Calculated properties

rev-vdW-DF2 gives Au1 Pt1 Rh1 Sc1 [Pmmm] (remark: doubtful: it includes the strain energy of another functional's geometry) a formation energy per atom of -0.83 eV per atom.
AM05 predicts that Li2SiSe3 [Cc] has a formation energy per atom of -0.88 eV per atom.
LDA gives Cu2 Mn1 Se3 Sn1 Te1 [Cm] (remark: doubtful: it includes the strain energy of another functional's geometry) a formation energy per atom of -0.11 eV per atom.
PBEsol+D3(BJ) gives K2TeBr3Cl3 [Cm] a formation energy per atom of -1.61 eV per atom.
r2SCAN predicts that Hg2 Mg3 O6 Zn1 [Pm] has a formation energy per atom of -1.86 eV per atom.
PET-MAD-S 1.6 (machine-learned potential) gives Hf2GaBi3 [P-4m2] a formation energy per atom of -0.21 eV per atom.
HSE06 predicts that Ca1 Mo1 O6 Pb2 [C2/m] has a formation energy per atom of -1.83 eV per atom.
rev-vdW-DF2 gives ZrSn2S2Se4 [C2/m] (remark: doubtful: it includes the strain energy of another functional's geometry) a formation energy per atom of -0.69 eV per atom.
r2SCAN+D4 gives Hg1 S1 Te4 Zn4 [R3m] a formation energy per atom of -0.50 eV per atom.
LDA predicts that Cu2 In1 Se4 Tl1 [I-4] has a formation energy per atom of -0.30 eV per atom.
PET-MAD-S 1.6 (machine-learned potential) gives Ca1 K2 S4 Zr1 [P2/m] a formation energy per atom of -1.95 eV per atom.
Experimentally, CoSi2 (CaF2 type, Fm-3m) has a formation enthalpy of -23.6 kcal/mol (298 K). PET-OMat-S (machine-learned potential) predicts that CoSi2 [I4/mcm] has a formation energy per atom of -0.34 eV per atom.
HSE06 gives B1 C1 Hf1 Zr2 [C2/c] a formation energy per atom of -0.66 eV per atom.
SCAN predicts that Pb2CdSnS4 [Pmm2] (remark: doubtful: it includes the strain energy of another functional's geometry) has a formation energy per atom of -0.54 eV per atom.
HSE06 gives Ga1 Sc3 [Pm-3m] a formation energy per atom of -0.32 eV per atom.
rSCAN predicts that Al1 B6 Mg2 [R-3m] (remark: doubtful: it includes the strain energy of another functional's geometry) has a formation energy per atom of -0.19 eV per atom.
rev-vdW-DF2 predicts that Br2 Ca1 Cl1 Pb2 Sb1 [P4/mmm] has a formation energy per atom of -1.09 eV per atom.
PBEsol gives O6 Sc2 Sr1 Zr1 [P-3m1] a formation energy per atom of -3.32 eV per atom.
r2SCAN predicts that Al1 As5 In4 [I-4] has a formation energy per atom of -0.44 eV per atom.
r2SCAN gives Al3 Fe2 Mn1 [P4/mmm] a formation energy per atom of -0.20 eV per atom.
In experiments on Mg2 Si1 (Fm-3m), the formation enthalpy is -67 kJ/mol. vdW-DF-C09 gives Mg2 Si1 [Fm-3m] a formation energy per atom of -0.16 eV per atom.
PET-OMAD-S (machine-learned potential) predicts that half-Heusler TaIrGe has a formation energy per atom of -0.57 eV per atom.
PBEsol predicts that Ga3 Ge4 Zn1 [Imm2] has a formation energy per atom of 0.16 eV per atom.
r2SCAN+rVV10 predicts that Ra2 S3 Sr1 [Immm] has a formation energy per atom of -2.38 eV per atom.
r2SCAN gives Sc2 Zn1 Zr1 [P4/mmm] a formation energy per atom of -0.21 eV per atom.
BEEF-vdW predicts that Al4N2AsSb [Pmm2] has a formation energy per atom of -0.41 eV per atom.
r2SCAN predicts that O5 Os2 [C2/m] has a formation energy per atom of -0.95 eV per atom.
r2SCAN gives NaCd2InS4 [I-42m] a formation energy per atom of -0.95 eV per atom.
PBEsol+D3(BJ) predicts that Al1 As1 In4 P4 [Imm2] (remark: doubtful: it includes the strain energy of another functional's geometry) has a formation energy per atom of -0.19 eV per atom.
r2SCAN+D3(BJ) predicts that Ni1 O4 Pt1 [P2/m] has a formation energy per atom of -0.70 eV per atom.
SG4 gives Cd1 S1 Te4 Zn4 [Imm2] a formation energy per atom of -0.40 eV per atom.
MACE-MPA-0 (machine-learned potential) predicts that Au1 Cl2 I1 K1 Rb3 [Pm] has a formation energy per atom of -1.49 eV per atom.